Calculated properties

Formula & Space group & System & experiment & Theory & Remark & Result \\
\hline
hexagonal Hf3Cr3AsP2 & P-62m, hexagonal & - & - & GGA-PBEsol & - & volume 14.3 Å³ per atom \\
BaLaAgS3 & Cmcm & Sb substituting for S (5-fold site), 1 in 18 & - & B3PW91 & doubtful & calculated widest gap near the Fermi level 0.911 eV \\
VPd3Cu2 & P4/mmm & (101) surface, 13.2 Å film & - & r²SCAN & - & surface energy 1.88 J/m² \\
monoclinic In3GaAl4As8 & Pm, monoclinic & - & - & LDA & doubtful: it includes the strain energy of another functional's geometry & formation energy -0.33 eV per atom \\
monoclinic ordered Mg0.4Zn0.6O & C2, monoclinic & - & - & HSE & - & bulk modulus 137 GPa \\
orthorhombic Pt5In3 & Pbam, orthorhombic & - & - & HSE & - & density of states within about 0.4 eV of the Fermi level 0.256 states/eV per atom \\
CdSn4Te5 & I4/m & (100) surface, 4.9 Å film & - & MS1 & - & density of states within about 0.2 eV of the Fermi level 0.324 states/eV per atom \\
monoclinic Fe3PtNi8 & P2/m, monoclinic & neutral iron on the nickel site (FeNi) (site 4 of 5), 24-atom supercell & - & GGA-PBEsol & - & density of states within about 0.4 eV of the Fermi level 0.874 states/eV per atom; spin polarisation near the Fermi level -54.30 %; net spin moment of the cell 29.91 μB; largest spin moment on one atom 2.900 μB \\
MgHg2Se3 & Imm2 & (010) surface, 12.9 Å film & - & GW (G0W0@r²SCAN) & - & calculated band gap 2.00 eV \\
YCu3P2 & C2/m & (001) surface, 12.7 Å film & - & r²SCAN & - & density of states within about 0.2 eV of the Fermi level 0.175 states/eV per atom \\
rhombohedral ZnInAsTe(11-20) slab & R3m, rhombohedral & 6.4-Å-thick slab & - & r²SCAN+rVV10 & - & electron affinity 4.27 eV \\
ThCr2Si2-type ErFe2Ge2 & I4/mmm & - & - & GGA-PBEsol & - & density of states within about 0.2 eV of the Fermi level 2.226 states/eV per atom; spin polarisation near the Fermi level -80.21 %; largest spin moment on one atom 2.554 μB \\
orthorhombic Pd5Cu3 & Cmmm, orthorhombic & neutral palladium vacancy (VPd) (site 2 of 3), supercell size: 32 atoms, chemical potential limit: Pd-rich & - & MACE-MPA-0 (machine-learned potential) & - & formation energy 1.26 eV \\
triclinic NaCaNi4In4 & P-1, triclinic & - & - & HSE & - & calculated band gap 0.00 eV \\
orthorhombic HfTiGe2O8 & Imm2, orthorhombic & neutral oxygen vacancy (VO) (site 1 of 4), 24-atom supercell & - & r²SCAN+D3(BJ) & - & calculated widest gap near the Fermi level 0.499 eV; calculated gap between filled and empty levels 0.499 eV \\
rhombohedral ScSiSe3 & R-3, rhombohedral & two-dimensional structure, number of layers: 2 & - & rVV10 & - & cleavage energy 0.36 J/m² \\
tetragonal IrCuO4(110) slab & I41md, tetragonal & 6.6-Å-thick slab & - & r²SCAN & - & density of states within about 0.2 eV of the Fermi level 0.692 states/eV per atom \\
Ag9In4 & P-43m & neutral Ag-on-In antisite (9-fold site), 52-atom cell & - & GGA-PBEsol & - & density of states within about 0.4 eV of the Fermi level 0.206 states/eV per atom \\
HfCo2P2 & P-3m1 & - & - & OFR2 & - & density of states within about 0.4 eV of the Fermi level 0.712 states/eV per atom \\
2H-AgAlO2 & - & lead dopant on an aluminum site (PbAl), substituted fraction x = 1/8 & - & r²SCAN & - & lattice constant a 2.951 Å; lattice constant c 12.45 Å; mean distance from the doped site to its 6 nearest neighbours 2.152 Å; change in volume per atom 6.747 % \\
triclinic Ge3PO4F3 & P1, triclinic & sulfur dopant on an oxygen site (SO) (site 3 of 4), with 25% sulfur & - & LDA & - & calculated widest gap near the Fermi level 3.113 eV; calculated gap between filled and empty levels 3.113 eV \\
rhombohedral MgHfAs2(11-20) slab & R-3m, rhombohedral & 7.6-Å-thick slab & - & GGA-PBEsol & - & surface energy 1.10 J/m² \\
4H-SiC & P63mc, hexagonal & lead dopant on a silicon site (PbSi) (site 1 of 2), substituted fraction x = 1/36 & undoped SiC (4H polytype, P63mc): band gap 3.26 eV & HSE & - & calculated widest gap near the Fermi level 3.016 eV; calculated gap between filled and empty levels 3.016 eV \\
tetragonal TiCrN(100) slab & P4/nmm, tetragonal & 7.3-Å-thick slab & - & GGA-PBEsol & doubtful & density of states within about 0.2 eV of the Fermi level 0.620 states/eV per atom; spin polarisation near the Fermi level 12.71 %; largest spin moment on one atom 1.319 μB \\